trigonal CsTlCl2 (space group P-3m1) by PBEsol → bulk modulus B0 18 GPa
orthorhombic CaPb2V2O7 (space group Cmc2_1) by PBE+U → net magnetization 0.0 Bohr magnetons per atom
LuTeF (space group R-3m) by WC → atomic volume 23 Å^3/atom
trigonal Mg3SSeTe (space group P3m1) by CHGNet 0.3.0 (machine-learned potential) → atomic volume 28 Å^3/atom
WSeTe, 2D sheet, +2.4% biaxial strain in its plane by SevenNet-l3i5 (machine-learned potential) → lowest q = 0 optical phonon frequency ν_opt (minus sign if imaginary) 95.22 cm-1
BiSbSe2Te, 2D sheet, -2% biaxial strain in its plane by r2SCAN → E_vac − E_VBM 5.7 eV
tetragonal ordered Ge0.75Si0.25 (space group P-4m2) by PBEsol → lowest q = 0 optical phonon frequency ν_opt (minus sign if imaginary) 68.73 cm-1
monoclinic ordered Sn0.5Ge0.5Te (space group Cm) by PBEsol → atomic volume 28 Å^3/atom
monoclinic GaAl3B2As6 (space group Cm), -1.5% biaxial strain in the (001) plane by revPBE → effective mass of electrons 0.22 m_0
La2TiBiO6 (space group R3), at 4 GPa by PBE (remark: doubtful: the run may have ended in a false, metastable or unconverged electronic or spin state) → maximum local spin moment 0.000 μB
tetragonal MoAl2 (space group I4/mmm) by PBE → near-Fermi-level density of states (DOS, window half-width ≈ 0.2 eV) 0.953 states/eV per atom, mean Fermi velocity ⟨vF⟩ 3.023 10⁵ m/s, elastic tensor component C11 101.8 GPa, elastic tensor component C12 197.0 GPa, elastic tensor component C13 105.5 GPa, elastic tensor component C33 205.3 GPa
orthorhombic W2MoSi6 (space group C222), -0.5% uniaxial strain along [001] by PBEsol → longest Si bond length in the first coordination shell 2.679 Å, mean lateral strain ε_lat 0.138 %
MgZnO2 (space group Pmmn), +2.4% uniaxial strain along [001] by rigid-ion Morse (force field) → strain-induced change in total energy 4.284 meV/atom, uniaxial stress (+ tensile, − compressive) 6.047 GPa
orthorhombic ErHf2Zr (space group Pmm2) by SevenNet-0 (machine-learned potential) → G_VRH 9.06 GPa, Young's modulus (Voigt–Reuss–Hill average) 26.25 GPa, Poisson's ratio (Hill) 0.448, aggregate compressional wave velocity VP 3.036 km/s, isotropic aggregate VS 0.928 km/s, Debye temperature from elastic wave velocities 108.7 K
titanium(IV) oxide-II by revPBE → computed E_gap 2.6 eV [observed: TiO2 (Pbcn): band gap 3.18 eV (powder, nanostructure, valence-loss EELS and UV-VIS diffuse reflectance)]
orthorhombic Pb2TiNbO6 (space group Amm2) by PBEsol → atomic volume 13 Å^3/atom
rhombohedral Pb3Hg2S3Se2 (space group R3m) by HSEsol → computed Eg^dir 0.876 eV
rhombohedral Hf2Zr2Ti3N7 (space group R3m), +1.5% biaxial strain in the (0001) plane, other dimensions held by r2SCAN+rVV10 → computed E_gap 0.0 eV
orthorhombic Sn2PbSi (space group Pmm2) by PBE → near-Fermi-level density of states (DOS, window half-width ≈ 0.2 eV) 0.120 states/eV per atom
orthorhombic CdZnSSe (space group Pmm2), +1% biaxial strain in the (010) plane by LDA → strain-induced change in total energy 1.542 meV/atom, average in-plane normal stress (+ tensile, − compressive) 1.056 GPa
w-boron nitride, -1% uniaxial strain along [1-100] by LDA → low-frequency dielectric constant 7 [observed: unstrained BN (phase not stated): static permittivity 7.1]
SiC (space group R-3m) by WC → computed E_gap 0.4 eV [observed: SiC (4H, P63mc): band gap 3.2 eV (indirect)]
monoclinic NbTi3O8 (space group P2/m), +1.5% shear strain between [010] and [001] by PBE → strain-induced change in total energy 0.771 meV/atom, shear stress 1.505 GPa
monoclinic cadmium metatantalate (CdTa2O6) (space group C2/m) by PBEsol → computed E_gap 3.7 eV
rhombohedral CuAuO2 (space group R-3m), at 2 GPa by PBE → net magnetization 0.3 Bohr magnetons per atom
hexagonal ordered W0.75Mo0.25S2 (space group P-6m2), +2.4% shear strain between [0001] and [11-20] by GFN1-xTB (tight binding) (remark: doubtful: it relaxed to a cell whose proportions differ from the given one's by over 8%) → computed E_gap 0.8 eV [observed: W0.75Mo0.25S2 (alloy, P63/mmc): band gap 2.27 eV (1 layer, 300 K, scanning tunnelling spectroscopy)]
thortveitite-type indium pyrosilicate, -1% biaxial strain in the (001) plane by PBEsol → longest Si bond length in the first coordination shell 1.645 Å, strain perpendicular to the (001) plane 1.107 %
Ba2CoNbO6 (space group P4/mmm) by LDA (remark: doubtful) → DOS spin polarization near EF -58.41 %
tetragonal PrNi2B2C (space group I4/mmm), +2.4% biaxial strain in the (110) plane, other dimensions held by SevenNet-0 (machine-learned potential) → strain-induced change in total energy 15.91 meV/atom, average in-plane normal stress (+ tensile, − compressive) 8.765 GPa
trigonal ordered In0.5Ga0.5Se (space group P-3m1) by PBEsol+D3 → enthalpy of formation -0.5 eV atom⁻¹
cubic KLaTiNbO6 (space group F-43m), at 2.5 GPa by r2SCAN → computed E_gap 0.0 eV
NbAs (space group I41md) by PBEsol → lowest q = 0 optical phonon frequency ν_opt (minus sign if imaginary) 144.1 cm-1